crystal; symmetry; case; method; remark; result; measured
Rb2CuF5; P4/mmm; -; PBEsol; -; highest spin moment of any atom 0.929 μ_B; -
fergusonite-type calcium molybdate; -; Ge_{Mo}, 1 in 4; r2SCAN; -; energy of substitution 6.41 eV; -
Zn6S5Se; R3; -; r2SCAN; -; enthalpy of formation -0.95 eV/atom; -
AgPd2AuO4; P2/m; N substituting for O (3-fold site), 1 in 12; HSE06; -; energy of substitution 3.42 eV; -
InAu2SbBi2; -; slab cut parallel to the (11-20) plane, about 9 Å thick (on the ordered crystal's own axes), with Sn for the outermost In; PBEsol; -; "avg. NN distance r_NN 2.814 angstrom; vertical distance between the top and bottom atoms 7.327 angstrom; nearest-neighbour separation between a substitutional atom and the host film 2.750 angstrom"; -
Y2SnN; P6_3/mmc; -; r2SCAN+SOC; doubtful: it includes the strain energy of another functional's geometry; enthalpy of formation -1.32 eV/atom; -
MgLaAg2; P6_3/mmc; -; r2SCAN; -; "unit-cell edge length a 4.855 angstrom; cell length c 9.421 angstrom; density ρ 6.544 g/cm³; avg. NN distance r_NN 2.957 angstrom; minimum nearest-neighbour distance 2.904 angstrom"; -
YSc2Cu; Cmcm; Vac_{Sc}[0], 32-atom cell; HSE06; -; density of states within about 0.4 eV of the Fermi energy 0.768 states/eV per atom; -
Ca2ZnO3; Immm; (001) facet, 14.5 Å film; r2SCAN+D3(BJ)-ATM; -; ionization potential 2.93 eV; -
Sc2RhIn8; P4/mmm; Vac_{In}[0] (site 2 of 3), 33-atom cell; rev-vdW-DF2; -; density of states within about 0.4 eV of the Fermi energy 0.428 states/eV per atom; -
La2NiTiO6; R-3; -; HSE06; not the ground state; "calculated largest E_g near the Fermi energy 4.152 eV; calculated E_LUMO − E_HOMO 4.152 eV; highest spin moment of any atom 1.731 μ_B"; La2NiTiO6 (P21/c): ordered moment = 2.05 μB (for Ni, 1.5 K, neutron powder diffraction)
monazite-type strontium selenate; -; (001) facet, 3.5 Å film; HSE06; -; calculated direct gap E_g,dir 5.967 eV; -
Lu2Si2O7 (lutetium pyrosilicate); P2_1/c; (010) facet, 15.9 Å film; SevenNet-l3i5 (machine-learned potential); -; surface energy σ 1.03 J/m²; -
CoPdPt2Se6; R-3; -; r2SCAN; -; K_0 65 GPa; -
Mg2YCu2Ge2; R-3m; -; r2SCAN; -; "unit-cell edge length a 4.217 angstrom; cell length c 24.28 angstrom"; -
HfCo4Ga3; P4/mmm; -; r2SCAN; -; atomic volume 12.4 A^3/atom; -
La5AgZn4; P4/mmm; (110) surface, 5.3 Å film; r2SCAN; doubtful: the cells may differ in a second way, such as a distortion that only some of them made, so their differences needn't come from the stated change; electron work function 2.77 eV; -
ErS (erbium monosulfide); Fm-3m; (110) facet, 9.7 Å film; MACE-MPA-0 (machine-learned potential); not the ground state; surface energy σ 0.87 J/m²; -
VW4Ge2Si8; Fmm2; neutral vanadium on the Ge site, 45-atom cell, from the pure elements; r2SCAN; -; ΔE_f 0.59 eV; -
MgWPt2; P4/mmm; -; PBEsol; -; density of states within about 0.4 eV of the Fermi energy 0.496 states/eV per atom; -
Cs2TaBr4I2; I4/mmm; -; TM; -; atomic volume 36.2 A^3/atom; -
ilmenite zinc metastannate; -; As_{Zn}, 1 in 8; r2SCAN; -; energy of substitution 3.93 eV; -
Mn2CrGeN; I4/mcm; (100) facet, 10.3 Å film; MACE-MPA-0 (machine-learned potential); doubtful; surface energy σ 1.51 J/m²; -
SrMg2As2; P-3m1; (10-11) surface, 16.9 Å film; PBEsol; -; surface energy σ 0.56 J/m²; -
NaC (sodium carbide); Immm; (010) facet, 8.1 Å film; HSE12; -; calculated direct gap E_g,dir 4.943 eV; -
Mg4Rh2AuCu; R-3m; Vac_{Cu}[0], 32-atom cell; r2SCAN+SOC; -; density of states within about 0.4 eV of the Fermi energy 0.353 states/eV per atom; -
FePd9Ag2; P4/mmm; -; PBEsol; -; "unit-cell edge length a 3.901 angstrom; cell length c 11.57 angstrom"; -
NbRhNi2; Pmmn; (001) surface, 13.8 Å film; LDA; -; density of states within about 0.2 eV of the Fermi energy 0.695 states/eV per atom; -
Ti2CoNiSi2; Pmc2_1; -; PBEsol; -; atomic volume 12.7 A^3/atom; -
Ga4Se3S; P-6m2; Cd_{Ga} (site 2 of 4), 12.5% Cd; r2SCAN; -; "calculated largest E_g near the Fermi energy 1.092 eV; calculated E_LUMO − E_HOMO 0.000 eV"; -
ZrPtSe2Te2; P3m1; P_{Se} (next to 3 Zr), 1 in 8; HSE06+D3(BJ); -; energy of substitution 1.29 eV; -
Cs2K2HgSb2; R-3m; Ag substituting for Hg, 1 in 4; PBEsol; -; "calculated largest E_g near the Fermi energy 0.727 eV; calculated E_LUMO − E_HOMO 0.000 eV"; -